DFT-r2SCAN gives Zn2Si2As3P in C2, #5 an atomic volume of 20.8 Å^3/atom.

DFT-HSE06 predicts that NaBa4CuO10C2 in I-42m, #121 has an atomic volume of 14.6 Å^3/atom.

DFT-r2SCAN gives Ag5In2O6 in P-31m an atomic volume of 14.2 Å^3/atom.

r2SCAN+rVV10 predicts that C2H4B2O2 in C2/c, #15 has an atomic volume of 11.4 Å^3/atom. As measured, C2H4B2O2 (C2/c) has a volume of 12.36 Å³/atom (diffraction).

DFT-HSE06 gives CuGePS in Pca21 an atomic volume of 19.0 Å^3/atom.

DFT-r2SCAN gives Ag3Mg5 in I4/mcm, #140 an atomic volume of 19.3 Å^3/atom.

DFT-r2SCAN predicts that Dy4Fe2N7 in C2/m has an atomic volume of 12.1 Å^3/atom.

r2SCAN+rVV10 predicts that HgCuAgGeTe4 in I-4, #82 has an atomic volume of 29.8 Å^3/atom.

DFT-r2SCAN gives VBi3O7 in P-1, #2 an atomic volume of 15.6 Å^3/atom.

DFT-HSE06 predicts that Tl2Ti4O9 in C2/m has an atomic volume of 14.4 Å^3/atom. Experiment gives it a volume of 13.78 Å³/atom (diffraction).

DFT-HSE06 gives TiCr2O5 in Cmcm, #63 an atomic volume of 10.9 Å^3/atom.

DFT-r2SCAN gives Pd3AgO4 in Pm-3n, #223 an atomic volume of 11.8 Å^3/atom.